DFT results

In experiments on unstrained Cu1 Nb1 O3 (C2/m), the smallest direct gap is 2.09 eV (powder, diffuse reflectance). HSE12s predicts that Cu1 Nb1 O3 in P2_1/c, monoclinic (biaxially strained by -1% in the (001) plane) has a computed direct band gap of 2.140 eV and a median photon energy hν for optical transitions of 6.463 eV.
r2SCAN0 predicts that Cu2 Hg1 S2 Se2 Si1 in Fmm2, orthorhombic has a computed direct band gap of 2.257 eV.
AK13 predicts that Hg2Zn2SeTe3 in P-4m2 has a computed direct band gap of 0.705 eV.
HSE06 hybrid DFT gives LiSb3O4Br2 in Amm2 (+2% biaxial strain in the (100) plane, other dimensions held) a computed direct band gap of 3.353 eV, a harmonic mean of the directional hole effective masses of 0.981 m_0, an energy relative to the unstrained structure of 4.984 meV per atom and an avg. in-plane stress (+ = tension) of 2.120 GPa.
HSE06+D3 gives tetracyanoethylene (C6N4) in P2_1/c, monoclinic a computed direct band gap of 3.307 eV.
HSE06 hybrid DFT predicts that In3Al4As4Sb3 in R3m has a computed direct band gap of 0.367 eV.
N12 predicts that Cd2 O1 Se1 in I-42d, tetragonal (under an applied pressure of 2 GPa) (remark: doubtful: the gap is so narrow that the bands may be crossed or inverted) has a computed direct band gap of 0.042 eV.
rVV10 predicts that C18H12Br4 in P-1 (-1.2% biaxial strain in the (001) plane) has a computed direct band gap of 1.212 eV.
DFT (PBEsol) gives Al1 Au1 S2 in I-42d, tetragonal a computed direct band gap of 0.709 eV.
As measured, BaSnO3 (cubic perovskite, Pm-3m) at ambient pressure has a smallest direct gap of 3.57 eV (single crystal, 300 K, STEM-EELS). QSGW predicts that BaSnO3 in R-3 (at 10 GPa) has a computed direct band gap of 6.518 eV.
evGW@r2SCAN gives LaY2O4I in P4/mmm a computed direct band gap of 3.501 eV.
sX-LDA predicts that ordered Sn0.5Ge0.5O2 in Cmmm, orthorhombic (biaxially strained by -2.4% in the (100) plane) has a computed direct band gap of 3.263 eV.
HSE06 hybrid DFT gives Sb1 Se1 Tl1 in Cm, monoclinic a computed direct band gap of 0.792 eV.
DFT (PBEsol) predicts that ordered Hg0.25Zn0.75S0.5Se0.5 in R3m, rhombohedral (biaxially strained by +2% in the (0001) plane) has a computed direct band gap of 0.162 eV.
HSE06@PBE predicts that Cs3Cl2Br in P-6m2 (-0.8% uniaxial strain along [0001]) has a computed direct band gap of 5.737 eV.
DFT (PBEsol) gives ordered PbS0.4Se0.4Te0.2 in C2/m, monoclinic (-1.5% strain applied along the [010] axis) (remark: doubtful: the gap is so narrow that the bands may be crossed or inverted) a computed direct band gap of 0.102 eV.
M06 predicts that AgZnSeH in R-3m has a computed direct band gap of 3.190 eV.
HSE06 hybrid DFT predicts that BeHg3S4 in P-43m (at 1 GPa) has a computed direct band gap of 1.573 eV, a harmonic mean of the directional hole effective masses of 0.846 m_0 and a median photon energy hν for optical transitions of 6.133 eV.
QSGW gives Ba1 Bi1 Li1 in P6_3/mmc, hexagonal (+3.6% [0001]/[1-100] shear strain) a computed direct band gap of 1.167 eV.
AK13 gives Cd5 O1 Te4 in I-4m2, tetragonal (under an applied pressure of 0.5 GPa) a computed direct band gap of 1.496 eV.
HSE06+D3(BJ) predicts that C5H5NO3S in P21/c has a computed direct band gap of 4.349 eV.
HSE06 hybrid DFT gives ordered Mg0.25Zn0.75S0.5Se0.5 in Fmm2, orthorhombic a computed direct band gap of 2.945 eV.
GW (G0W0@r2SCAN) gives ordered SnS0.4Se0.4Te0.2 in R3m, rhombohedral (biaxially strained by -0.8% in the (10-10) plane) (remark: doubtful: the cells may differ in a second way, such as a distortion that only some of them made, so their differences needn't come from the stated change) a computed direct band gap of 0.216 eV.
Measurements on C30H12O4 (P-1) find an optical gap of 2.2 eV (film, UV-vis absorption onset). HSE06+D3(BJ) gives C30H12O4 in P-1, triclinic (under an applied pressure of 4 GPa) a computed direct band gap of 1.742 eV.